## gold nickel selenide AuNiSe₂ (Amm2), at 6 GPa
PBEsol results
electronic DOS in a window of about ±0.4 eV centered on the Fermi energy: 0.660 states/eV per atom

## vanadium nickel telluride VNi₃Te₈, sheet
r2SCAN results
remark: not the ground state
electronic DOS in a window of about ±0.2 eV centered on the Fermi energy: 0.510 states/eV per atom
DOS spin polarization near E_F: 34.32 %
maximum local spin moment: 1.622 Bohr magnetons

## MgZn4O5 (Cm)
LDA results
electron effective mass: 0.19 m0

## double perovskite MgLa₂ZrO₆, +1.5% uniaxial strain along [100], other dimensions held
PBEsol results
strain energy per atom: 2.170 meV per atom
uniaxial stress (+ tensile, − compressive): 3.951 GPa

## BaPb₂Bi₂ intermetallic (P3̄m1)
LAK results
remark: doubtful: it relaxed to a cell whose proportions differ from the given one's by over 8%
hole effective mass (harmonic mean over directions): 0.550 m0

## cesium silver oxide CsAgO (I4/mmm), at 6 GPa
PBE+rVV10L results
calculated direct band gap: 1.137 eV

## vacancy-ordered double perovskite Cs₂PtCl₆ (Fm3̄m), +1% uniaxial strain along [111]
HSE06@PBE results
calculated band gap E_g: 3.4 eV
expt.: unstrained Cs2PtCl6 (Fm-3m): optical gap 2.16 eV (powder)

## CuZnAlBi2 (Pmmm)
PBE+D3(BJ) results
lowest zone-center optical phonon frequency (negative if imaginary): -112.6 1/cm